Simulation summary

MS1 gives Pb3O4 [P42/mbc] (remark: doubtful: it includes the strain energy of another functional's geometry) a ΔH_f of -1.01 eV per atom. As measured, Pb3O4 (P42/mbc) has a formation enthalpy of -718.6 kJ/mol (298 K, Kubaschewski thermochemical tables).
PBEsol+D3(BJ) gives Te2As2Se [#166] a wavenumber of the lowest-lying optical phonon at the Brillouin zone centre (negative if imaginary) of 61.97 cm-1.
HSE06 hybrid DFT predicts that ordered ScTiNi4Al0.5Ga1.5 [#8] (remark: doubtful: it includes the strain energy of another functional's geometry) has a ΔH_f of -0.56 eV per atom.
DFT (PBEsol) predicts that Si substituting for C (site 2 of 4) in Hf5Ti2C7 [C2/m] (1 in 21) has a near-Fermi-level density of states (DOS, window half-width ≈ 0.4 eV) of 0.177 states/eV per atom.
r2SCAN meta-GGA predicts that Ba2SrSnO [#123] has a bulk modulus B of 42 GPa.
r2SCAN+SOC gives Cd substituting for Pd in ScPd [Pm-3m] (1 in 16) an energy of substitution of 1.38 eV.
GAM predicts that ordered In0.5Al0.5As0.5Sb0.5 (1 0 0) [#59] (thickness t = 12.5 Å) has an E_vac − E_F of 3.87 eV.
DFT (PBEsol) gives CoNi (11-20) [#187] (thickness t = 7.4 Å) a near-Fermi-level density of states (DOS, window half-width ≈ 0.2 eV) of 1.361 states/eV per atom, a spin polarisation of the electronic states near the Fermi level of -81.40 % and a largest atomic spin magnetic moment of 1.963 μ_B.
r2SCAN meta-GGA predicts that a neutral S vacancy (site 1 of 8) in SnNb2MoS8 [P3m1] (36-atom cell) has a near-Fermi-level density of states (DOS, window half-width ≈ 0.4 eV) of 0.231 states/eV per atom, a spin polarisation of the electronic states near the Fermi level of -23.63 %, a total magnetic moment per cell of 2.332 μ_B and a largest atomic spin magnetic moment of 0.481 μ_B.
DFT (PBEsol) gives B2 GdAl [Pm-3m] a net magnetic moment μ of 3.52 μ_B/atom.
LAK predicts that neutral Se on the Sn site (site 1 of 4) in ZrSn4S2Se8 [#156] (45-atom supercell) has a calculated maximum bandgap in the neighbourhood of the Fermi energy of 0.891 eV and a calculated energy gap between occupied and unoccupied states of 0.891 eV.
PET-MAD-S 1.6 (machine-learned potential) gives NaSnF2Cl [#11] a Voigt–Reuss–Hill shear modulus of 8.86 GPa, a polycrystalline Young's modulus (Hill) of 24.02 GPa, a Poisson's ratio (Voigt–Reuss–Hill average) of 0.355, an isotropic aggregate V_P of 3.253 km s⁻¹, a transverse acoustic velocity v_T in polycrystalline form of 1.542 km s⁻¹ and a θ_D from elastic constants of 193.0 K.
MACE-MPA-0+D3(BJ) (machine-learned potential) gives ordered In0.2Al0.4Ga0.4Sb [#44] a bulk modulus B of 54 GPa.
DFT (PBEsol) predicts that Zr4CS [#10] has an average volume per atom of 18.3 A^3/atom.
DFT (PBEsol) predicts that a thin film exposing the (101) face of LaPdBi2 (thickness: approx. 8 Å, indexing: ordered cell, substitution: Sb for outermost Bi) has an E_vac − E_F of 4.25 eV.
r2SCAN meta-GGA predicts that a neutral Cs monovacancy in CsUZrTe5 [#51] (32-atom supercell) has a near-Fermi-level density of states (DOS, window half-width ≈ 0.4 eV) of 0.584 states/eV per atom, a spin polarisation of the electronic states near the Fermi level of 49.81 %, a total magnetic moment per cell of 9.123 μ_B and a largest atomic spin magnetic moment of 2.324 μ_B.
MACE-MPA-0 (machine-learned potential) gives Ga on the Pd site in PdSnSe3 [#12] (1 in every 6 substituted) (remark: doubtful: it includes the strain energy of another functional's geometry) an energy of substitution of 0.07 eV.
optPBE-vdW gives Ca6Pt5Au [Immm] a near-Fermi-level density of states (DOS, window half-width ≈ 0.4 eV) of 0.231 states/eV per atom.
PET-MAD-S 1.6 (machine-learned potential) gives SnCd4SeTe4 [#69] an average volume per atom of 27.9 A^3/atom.
PBEsol+DMFT gives IrRh2S8 [#2] a largest long-lived d-shell local moment in the paramagnetic state of 0.187 μ_B, a largest unscreened (instantaneous) d-shell local moment of 1.215 μ_B and a ratio of the quasiparticle effective mass to the band mass of 1.169.
HSE06 hybrid DFT gives ordered BeMg2.5Zn0.5S4 [#5] a ΔH_mix relative to BeZn3S4 (I-42m) and BeMg3S4 (I-42m) of 1.271 meV per atom.
HSE06 hybrid DFT gives CsTlZn2Sb2 (11-20) [#164] (thickness t = 4.5 Å) a calculated energy band gap of 1.51 eV.
rev-vdW-DF2 gives ordered BiAsSe2Te0.25S0.75 [#6] a density of 6.425 g/cm3, an average nearest-neighbor distance of 2.718 Å, a lattice parameter along the a axis of 6.878 Å, a b of 3.968 Å, a lattice parameter c of 19.02 Å and a lattice parameter β (conventional cell) of 97.39 degrees.
HSE06 hybrid DFT gives IrCo2Al (1 1 0) [#123] (thickness t = 5.5 Å) (remark: doubtful) a near-Fermi-level density of states (DOS, window half-width ≈ 0.2 eV) of 0.292 states/eV per atom and a spin polarisation of the electronic states near the Fermi level of 36.03 %.